DFT results

- zircon lutetium vanadate: r²SCANh formation energy -3.27 eV/atom
- HgCr2Se4 (Fd-3m): optB88-vdW formation energy -0.45 eV/atom
- KF (potassium fluoride) (Fm3̄m, No. 225): revPBE formation energy -2.62 eV/atom; vs measured: formation enthalpy = -567.3 kJ/mol (298 K)
- Ba₆BiB₃S₁₂ (P2₁/c, No. 14): LDA formation energy -1.49 eV/atom
- beta-HfB₂O₅: HSE06, corrected for spin-orbit coupling formation energy -2.93 eV/atom
- spinel zinc chromite: RPBE formation energy -1.75 eV/atom; vs measured: formation enthalpy = -1548.1 kJ/mol (298 K)
- YNiAl₂ (Cmcm, No. 63): r²SCAN+D4 formation energy -0.68 eV/atom
- 6H-perovskite Ba₃MgSb₂O₉: HSEsol formation energy -2.44 eV/atom
- barite-type barium chromate(VI): PBE+U formation energy -2.52 eV/atom; vs measured: formation enthalpy = -1446 kJ/mol
- PbBiO₂Cl (Cmcm, No. 63): r²SCAN formation energy -1.42 eV/atom
- hexagonal Pd₂Ge (P6̄2m, No. 189): HSE formation energy -0.68 eV/atom
- Bi4GeTe7 (P-3m1): RPBE (remark: it relaxed far from the starting structure) formation energy -0.22 eV/atom; vs measured: formation enthalpy = -191 kJ/mol
- CsYTe₃O₈ (R3̄, No. 148): LDA formation energy -1.97 eV/atom
- Sr₂CuO₂Br₂ (I4/mmm, No. 139): PBE+D3 formation energy -1.99 eV/atom
- Pb₅S₂I₆ (C2/m, No. 12): BEEF-vdW formation energy -0.65 eV/atom
- BaH₂ (barium dihydride) (Pnma, No. 62): rVV10 formation energy -0.60 eV/atom; vs measured: formation enthalpy = -40.9 kcal/mol (distorted PbCl2 type)
- BaCuTeF (P4/nmm, No. 129): LAK formation energy -2.15 eV/atom
- Ag7AsS6 (P213): r²SCAN formation energy -0.15 eV/atom; vs measured: formation enthalpy = -201.9 kJ/mol, or -0.1495 eV/atom (powder, 298 K, EMF with solid electrolyte)
- HgSb₄S₈ (C2/c, No. 15): r²SCAN+D4 formation energy -0.29 eV/atom
- PbF₂ (plumbous fluoride) (Fm3̄m, No. 225): HSE06+D3 formation energy -2.38 eV/atom; vs measured: formation enthalpy = -675.99 kJ/mol, or -2.3354 eV/atom (beta, 298.15 K)
- mullite-type Bi₂Ga₄O₉: rev-vdW-DF2 formation energy -1.76 eV/atom
- KAg2SbS4 (I-42m): revPBE+D3 formation energy -0.38 eV/atom
- kagome Fe₃Sn₂: rev-vdW-DF2 formation energy 0.00 eV/atom
- L12 PdAu₃ (Pm3̄m, No. 221): vdW-DF3-opt2 formation energy -0.07 eV/atom; vs measured: PdAu3 (alloy, Fm-3m): formation enthalpy = -32 kJ/mol (298 K, direct reaction calorimetry)
- LuIr₂ (Fd3̄m, No. 227): revPBE formation energy -0.78 eV/atom
- rock-salt rubidium hydride (Fm3̄m, No. 225): rev-vdW-DF2 formation energy -0.24 eV/atom; vs measured: formation enthalpy = -13 kcal/mol (rock-salt)
- CaTe₂O₅ (P2₁/c, No. 14): r²SCAN+rVV10, corrected for spin-orbit coupling formation energy -1.79 eV/atom
- B1 zirconium(IV) carbide: BEEF-vdW, with its ensemble's spread formation energy -0.85 eV/atom; vs measured: formation enthalpy = -48.5 kcal/mol, or -1.05 eV/atom (298 K)
- PbFCl-type bismuth(III) oxybromide: GGA-PBE (remark: it relaxed far from the starting structure) formation energy -1.12 eV/atom; vs measured: formation enthalpy = -297 kJ/mol
- LiH (Fm-3m): rev-vdW-DF2 formation energy -0.47 eV/atom; vs measured: formation enthalpy = -90.54 kJ/mol (298.15 K)
- LiInS₂ (lithium indium disulfide) (Pna2₁, No. 33): PBE0 formation energy -1.09 eV/atom
- blue bronze K₃Mo₁₀O₃₀: HSE formation energy -1.96 eV/atom